Simulation summary

formula, symmetry, experimental value, method, remark, result
Al2Ga2HgMgS6Se2, P1, -, PET-OMat-S (machine-learned potential), -, "modulus of rigidity (Hill average) 21.32 GPa; Young's modulus (Voigt–Reuss–Hill average) 53.58 GPa; highest phonon frequency at q = 0 for the cell used in the calculation 439.6 1/cm; energy of mixing ΔE_mix (reference states: HgGaAlS3Se and MgGaAlS3Se, both in space group P1) 0.082 meV per atom; Poisson's ratio (Voigt–Reuss–Hill average) 0.257; longitudinal wave velocity of the polycrystalline aggregate 4.140 km s⁻¹"
Mo4Se5Te3, Cm, -, rVV10, -, modulus of rigidity (Hill average) 28.73 GPa; Young's modulus (Voigt–Reuss–Hill average) 71.10 GPa; Poisson's ratio (Voigt–Reuss–Hill average) 0.237
Hg3STe2, Cmc21, -, Stillinger-Weber (force field), -, modulus of rigidity (Hill average) 16.02 GPa; Young's modulus (Voigt–Reuss–Hill average) 43.30 GPa; Poisson's ratio (Voigt–Reuss–Hill average) 0.351; longitudinal wave velocity of the polycrystalline aggregate 2.943 km s⁻¹; transverse sound velocity vt of the polycrystalline aggregate 1.410 km s⁻¹; elastic Debye temperature θD 151.0 K
FePd2SSe, Ima2, -, PET-OMat-S (machine-learned potential), -, "modulus of rigidity (Hill average) 43.81 GPa; Young's modulus (Voigt–Reuss–Hill average) 116.7 GPa; highest phonon frequency at q = 0 for the cell used in the calculation 390.8 1/cm; energy of mixing ΔE_mix (reference states: FePd2Se2 and FePd2S2, both in space group Ibam) 5.388 meV per atom; Poisson's ratio (Voigt–Reuss–Hill average) 0.332; longitudinal wave velocity of the polycrystalline aggregate 4.608 km s⁻¹"
IrRh5W2, Amm2, -, PET-OMAD-S (machine-learned potential), -, modulus of rigidity (Hill average) 143.2 GPa; Young's modulus (Voigt–Reuss–Hill average) 371.3 GPa; Poisson's ratio (Voigt–Reuss–Hill average) 0.297; longitudinal wave velocity of the polycrystalline aggregate 5.563 km s⁻¹; transverse sound velocity vt of the polycrystalline aggregate 2.991 km s⁻¹; elastic Debye temperature θD 413.2 K
Fe2Al, I41/amd, -, MEAM (force field), doubtful: the cell is unstable against strain in DFT, modulus of rigidity (Hill average) 36.03 GPa; Young's modulus (Voigt–Reuss–Hill average) 99.53 GPa; C11 156.0 GPa; C12 136.4 GPa; C13 123.5 GPa; C33 178.2 GPa
AlSiSe, C2/m, -, r²SCAN+rVV10, -, modulus of rigidity (Hill average) 23.99 GPa; Young's modulus (Voigt–Reuss–Hill average) 59.80 GPa; Poisson's ratio (Voigt–Reuss–Hill average) 0.246
CrRu5, Amm2, -, MACE-MPA-0 (machine-learned potential), -, modulus of rigidity (Hill average) 175.7 GPa; Young's modulus (Voigt–Reuss–Hill average) 445.8 GPa; Poisson's ratio (Voigt–Reuss–Hill average) 0.269; longitudinal wave velocity of the polycrystalline aggregate 7.005 km s⁻¹; transverse sound velocity vt of the polycrystalline aggregate 3.940 km s⁻¹; elastic Debye temperature θD 546.4 K
AlCNb2, Cm, "AlCNb2 (211 MAX phase, P63/mmc): longitudinal speed of sound = 7165 m/s, Debye temperature = 540 K (calorimetric); AlCNb2 (P63/mmc): shear modulus = 117 GPa (polycrystal, ultrasonic speeds of sound), Young's modulus = 286 GPa (polycrystal, ultrasonic speeds of sound), Poisson's ratio = 0.21 (polycrystal, ultrasonic speeds of sound), transverse speed of sound = 4.306 km/s (polycrystal, ultrasonic speeds of sound)", PET-OMAD-S (machine-learned potential), -, modulus of rigidity (Hill average) 103.8 GPa; Young's modulus (Voigt–Reuss–Hill average) 256.8 GPa; Poisson's ratio (Voigt–Reuss–Hill average) 0.236; longitudinal wave velocity of the polycrystalline aggregate 6.800 km s⁻¹; transverse sound velocity vt of the polycrystalline aggregate 3.995 km s⁻¹; elastic Debye temperature θD 542.6 K
Rb4IrO4, I4/m, -, MACE-MPA-0 (machine-learned potential), not the ground state, modulus of rigidity (Hill average) 9.34 GPa; Young's modulus (Voigt–Reuss–Hill average) 25.08 GPa; C11 42.16 GPa; C12 15.79 GPa; C13 18.36 GPa; C33 51.45 GPa
Cu4S3Sb4SeTe4, Pm, -, MACE-MPA-0+D3(BJ) (machine-learned potential), -, "modulus of rigidity (Hill average) 13.13 GPa; Young's modulus (Voigt–Reuss–Hill average) 35.67 GPa; highest phonon frequency at q = 0 for the cell used in the calculation 228.3 1/cm; energy of mixing ΔE_mix (reference states: CuSbSeTe and CuSbSTe, both in space group R-3m) -0.719 meV per atom; Poisson's ratio (Voigt–Reuss–Hill average) 0.359"
AsRhTi, F-43m, -, GGA-PBEsol, -, modulus of rigidity (Hill average) 60.06 GPa; Young's modulus (Voigt–Reuss–Hill average) 161.5 GPa; C11 230.0 GPa; C12 145.1 GPa; C44 75.79 GPa; Poisson's ratio (Voigt–Reuss–Hill average) 0.345